When LuSc3In4 [I4/mmm] is calculated with optPBE-vdW, the formation energy is -0.4 eV atom⁻¹.
Experiment gives Cs2HfCl6 (Fm-3m) an optical gap of 5.6 eV (powder, photoluminescence excitation maximum of the intrinsic 375 nm emission). We ran B3PW91 on Cs2HfCl6 [Fm-3m] and found that its calculated bandgap energy is 5.9 eV.
When Na2PbHgCl6 [R3] (+0.75% uniaxial strain along [1-100]) is calculated with PBEsol, the low-frequency dielectric constant is 12.
When the tantalum aluminum silicide Ta3Al2Si4 [C2] is calculated with PBEsol, the formation energy is -0.5 eV atom⁻¹.